Simulation summary

GaAlNAs (space group P3m1), (11-20) surface plane, 5.4 Å slab by DFT (PBEsol) -> specific surface energy 0.47 J m⁻²
Cu, (001) thin film, ~14 Å thick by DFT-LDA (remark: doubtful) -> electronic density of states near the Fermi level (within about 0.2 eV) 0.316 states/eV per atom
LiFeAs (space group P4/nmm), (100) surface, 3.8 Å film by DFT (PBEsol) -> vacuum work function 4.23 eV
rock salt SnSe, (001) surface plane, 15.0 Å slab by DFT (PBE) (remark: doubtful: it includes the strain energy of another functional's geometry) -> specific surface energy 0.25 J m⁻²
Au2InSnBi2 (space group R3m), (11-20) surface, 9.4 Å film by DFT (PBEsol) -> theoretical electronic band gap 0.00 eV
MgAgN (space group Pnma), (010) surface plane, 5.4 Å slab by DFT (PBEsol) -> vacuum work function 4.40 eV
Cu2NiSn (space group Ama2) by DFT (PBE) (remark: doubtful) -> electronic density of states near the Fermi level (within about 0.2 eV) 0.473 states/eV per atom
ordered InP0.5As0.5 (space group P3m1), V_P[0], cell size N_atoms = 36 by DFT (PBEsol) (remark: doubtful) -> total magnetic moment per cell 0.233 Bohr magnetons, largest on-site spin moment 0.010 Bohr magnetons
Ga2AlN3 (space group Cm), C_N (site 3 of 6), 1 of 18 replaced by DFT (PBEsol) (remark: doubtful: the moment doesn't fit the electron count, so bands are partly filled on this k-mesh) -> total magnetic moment per cell 0.651 Bohr magnetons, largest on-site spin moment 0.090 Bohr magnetons
Sc2CuGeN4 (space group P-6m2), (11-20) surface, 8.5 Å film by DFT (PBEsol) -> average nearest-neighbor distance 1.916 Å, z_max − z_min of the slab's atomic positions 7.695 Å, minimum interatomic distance 1.752 Å
Mg4AlSb (space group R-3m), Li_Mg (10-fold site), 1 of 16 replaced by DFT (r2SCAN) -> electronic density of states near the Fermi level (within about 0.4 eV) 0.189 states/eV per atom
4H diamond (C), (0001) surface plane, H-capped slab of thickness 4.1 Å by HSEsol -> VBM depth below vacuum 4.73 eV
NaLi5MnCl8 (space group Immm) by DFT (PBE) -> V/N 19.6 Å³/atom
ZnFeTe2 (space group P-3m1), (11-20) surface, 4.2 Å film by DFT (PBEsol) (remark: doubtful) -> specific surface energy 0.43 J m⁻²
Ta2O5 (space group Pmmn), F substituting for O (site 2 of 3), 5% F by AM05 (remark: doubtful) -> total magnetic moment per cell 0.158 Bohr magnetons, largest on-site spin moment 0.049 Bohr magnetons
Li9Bi2Sb (space group Immm) by DFT (r2SCAN) -> lattice parameter a 4.707 Å, b-axis lattice constant 6.635 Å, lattice constant c 14.12 Å, density 4.536 g/cc, average nearest-neighbor distance 2.857 Å, minimum interatomic distance 2.838 Å
GeSiO4 (space group I41md), (110) surface, 8.7 Å film by DFT (PBE) -> VBM depth below vacuum 8.39 eV
TaN (space group I4_1md) by AM05 -> V/N 10.6 Å³/atom [experimental value: TaN (P6/mmm): volume = 11.31 Å³/atom (diffraction)]
MoP (space group P-6m2), (11-20) surface, 4.8 Å film by revPBE (remark: doubtful: it includes the strain energy of another functional's geometry) -> specific surface energy 2.17 J m⁻²
CoV2O6 (space group C2/m), F_i[0], cell size N_atoms = 27 by DFT (PBEsol) (remark: doubtful: the moment doesn't fit the electron count, so bands are partly filled on this k-mesh) -> theoretical largest gap near E_F 0.214 eV
ordered MoSSe0.25Te0.75 (space group P3m1), vanadium-on-molybdenum substitution (next to 6 S), 25% V substitution by LDA+U -> total magnetic moment per cell 1.086 Bohr magnetons, largest on-site spin moment 1.330 Bohr magnetons
α-GaN by GLLB-SC -> theoretical min. direct gap 3.227 eV [experimental value: band gap = 3.5 eV (hexagonal, 0 K)]
HfNi2Si2 (space group I4/mmm), (100) surface plane, 7.4 Å slab by DFT (PBEsol) -> specific surface energy 2.51 J m⁻²
MoSi3C4 (space group P3m1), neutral Si vacancy (site 3 of 3), 32-atom cell by GFN1-xTB (tight binding) -> electronic density of states near the Fermi level (within about 0.4 eV) 0.487 states/eV per atom
perovskite LaLuO3, (001) surface plane, 5.8 Å slab by DFT (PBE) -> VBM depth below vacuum 5.24 eV
CuPt-ordered InGaAs2 (space group R3m), (11-20) surface, 8.3 Å film by DFT (PBEsol) -> VBM depth below vacuum 4.97 eV
In4Se3S (space group Pm) by RPBE -> theoretical electronic band gap 0.54 eV
TiP-type ZrAs, V_Zr[0], 32-atom supercell, As-rich conditions by DFT-LDA (remark: doubtful: it includes the strain energy of another functional's geometry) -> E_f 1.05 eV
Ga3BNP3 (space group Amm2) by DFT (PBEsol) -> V/N 15.5 Å³/atom
Ba2ZrNbO6 (space group P4/mmm), V_O[0] (next to 1 Nb and 1 Zr), cell size N_atoms = 30 by PW91 -> electronic density of states near the Fermi level (within about 0.4 eV) 0.270 states/eV per atom
cristobalite SiO2 (space group P4_12_12), F_O, 12.5% F substitution by PBE+D3(BJ) (remark: doubtful) -> theoretical largest gap near E_F 2.994 eV [experimental value: undoped SiO2 (phase not stated): band gap = 9.0 eV (indirect)]
PdSeS (space group Pca2_1), (100) surface plane, 8.8 Å slab by WC -> VBM depth below vacuum 5.21 eV